First-principles data

compound  symmetry  case  measured  theory  remark  volume per atom [Å3/atom]
hexagonal iron telluride  No. 194  +1% [0001] uniaxial strain  unstrained FeTe (P63/mmc): volume 17.67 Å³/atom (diffraction)  DFT-LDA  doubtful  17.8
CuGaO₂ (copper gallium oxide)  No. 156  -  CuGaO2 (R-3m): volume 11.32 Å³/atom (diffraction)  PBE+D3(BJ)  -  11.8
perovskite-type LaRh₃B  -  at 4 GPa  LaRh3B (Pm-3m) at ambient pressure: volume 15.27 Å³/atom (diffraction)  DFT (PBEsol)  -  14.8
Ga1 In1 Se1 Te1  No. 160  -  -  PBEsol+D3(BJ)  -  27.3
Ge1 Ni4 Si1  No. 59  +1.6% [010] uniaxial strain  -  DFT (r2SCAN)  -  11.2
Hf1 O8 Zr3  No. 38  -  -  MACE-MPA-0 (machine-learned potential)  -  11.7
As1 Cl1 O4 Y4  No. 10  +0.5% [010] uniaxial strain  -  DFT-LDA  -  16.3
GaAlSb2  P-4m2  -3% biaxial strain in the (001) plane  -  RPBE  -  29.8
C1 N3 V4  No. 156  at 1.5 GPa  -  DFT (PBE)  -  10.9
Li2 Mg1 Nb2 O7  No. 139  -  -  DFT (PBEsol)  -  11.4
Bi  C2/m  -  Bi (R-3m): volume 35.07 Å³/atom (78 K, diffraction)  DFT-LDA  -  31.8
YLuO3  P-3m1  -  -  DFT (PBEsol)  -  12.7
As3 B2 Ga1  No. 156  -  -  DFT (PBEsol)  -  16.5
Cd1 Te2 Zn1  No. 156  -  -  DFT (PBEsol)  -  31.0
NbSTe  R3m  -  -  PBE+D3(BJ)  -  21.7
C1 Si1 Sn1 Zr1  No. 156  -  -  DFT (PBEsol)  -  18.0